First-principles data

Task: estimate the r²SCAN+rVV10 result for As3 Ba2 S2 Th3 in I4/mmm, No. 139.
Answer: shear modulus μ 40 GPa and Young's modulus E 102 GPa

Task: estimate the r²SCAN result for Eu2 O11 Te4 in C2/c, No. 15.
Answer: calculated density 6.41 g/cm3, energy relative to competing phases -9 meV per atom and cohesive energy 4.41 eV per atom

Task: estimate the HSE result for N14 O6 Si17 in P21, No. 4.
Answer: calculated bandgap energy 2.21 eV

Q: What does HSE give for ordered Cd0.5Zn0.5S in Cmmm, No. 65?
A: The calculated smallest valence-to-conduction band separation at the same k-point is 2.72 eV and the calculated band gap with SOC is 2.71 eV.

Q: What does a Pourbaix diagram (r²SCAN, with tabulated energies of ions and oxides) give for Ge2 Mo3 Si10 W3 in Cmmm, No. 65 (pH: 7)?
A: The energy above the Pourbaix hull at pH = 7 and E = 0 V is 2.26 eV per atom, the fraction of non-O, non-H atoms dissolved or released as gas at pH 7 and 0 V is 83 % and the Pilling–Bedworth ratio for the O-containing solids formed at pH 7 and 0 V is 0.4.

Task: estimate the r²SCAN result for an O6 Sc2 W1(11-21) slab in P321, No. 150.
Answer: γ_surf 1.07 J m⁻²

Q: What does r²SCAN give for Ir2 W1 in Pnma, No. 62?
A: The shear modulus μ is 209 GPa and the Young's modulus E is 527 GPa.

Task: estimate the r²SCAN result for Re1 Si4 V1 in P6422, No. 181.
Answer: calculated density 7.67 g/cm3, energy relative to competing phases 32 meV per atom and cohesive energy 5.55 eV per atom

Q: What does r²SCAN give for As1 Hf4 Ir2 Pd2 Sb1 Sn2 in R3m, No. 160?
A: The mean atomic volume is 20.5 A^3/atom.

Q: What does GGA-PBEsol give for Ir3 Ni2 Zn3 in P4/mmm, No. 123?
A: The mean atomic volume is 12.7 A^3/atom.

Q: What does r²SCAN give for Cu1 Ni2 S3 in R3m, No. 160?
A: The calculated density is 5.14 g/cm3, the energy relative to competing phases is 68 meV per atom, the cohesive energy is 4.02 eV per atom and the DOS at E_F is 0.42 per eV per atom.

Task: estimate the G0W0 from r²SCAN (with r²SCAN's spin-orbit coupling added) result for As1 Cd1 Fr1 in P4/nmm, No. 129.
Answer: calculated direct bandgap E_g,dir (G0W0 with SOC) 0.70 eV and calculated energy difference between the lowest direct and fundamental quasiparticle gaps (G₀W₀ including spin–orbit coupling) 0.04 eV

Q: What does r²SCAN give for a Cs1 K1 Li4 S1 Se2(100) slab in C2/m, No. 12?
A: The depth of the conduction band minimum below the vacuum level in semilocal DFT is -0.65 eV and the IE (semilocal DFT) is 2.25 eV.

Task: estimate the r²SCAN+rVV10 result for CsC8Te in P-1.
Answer: magnetization M 0.00 μ_B/atom

Q: What does r²SCAN give for the (001) surface of Ni3Hg2Ga2 in I4/mmm (no spin)?
A: The work function φ is 4.32 eV.

Q: What does HSE give for Ge3 Nb8 Si1 Te16 in P-1, No. 2?
A: The calculated band gap with SOC is 0.20 eV.

Q: What does HSE give for Ga3 In1 N2 O3 in P63/mmc, No. 194?
A: The mean atomic volume is 11.5 A^3/atom.

Q: What does r²SCAN give for a Cd1 F4 I2 Si1(101) slab in I-4, No. 82?
A: The γ_surf is 0.06 J m⁻².

Q: What does r²SCAN give for Na2 Nb1 O6 Sb1 in P21/c, No. 14?
A: The calculated density is 5.13 g/cm3, the energy relative to competing phases is 11 meV per atom and the cohesive energy is 5.07 eV per atom.

Task: estimate the DD-r²SCANH with spin-orbit coupling result for O7 Pb2 Si2 Zn1 in P42/mnm, No. 136.
Answer: calculated bandgap energy 5.08 eV

Q: What does r²SCAN give for Hf3 S4 in P63/m, No. 176?
A: The formation energy is -1.68 eV per atom.

Task: estimate the r²SCAN result for PtS-type PtO.
Answer: formation energy -0.40 eV per atom
Experimentally, PtO (P42/mmc) has a formation enthalpy of -71.6 kJ/mol (298 K).

Q: What does r²SCAN give for Re1 Si12 W5 in Cmme, No. 67 (remark: with spin-orbit coupling)?
A: The energy relative to competing phases is 31 meV per atom.

Q: What does r²SCAN+rVV10 give for an As3 Ho2 O12 Tl1(130) slab in Fddd, No. 70 (remark: 4f levels left out)?
A: The IE (semilocal DFT) is 8.27 eV and the depth of the conduction band minimum below the vacuum level in semilocal DFT is 5.29 eV.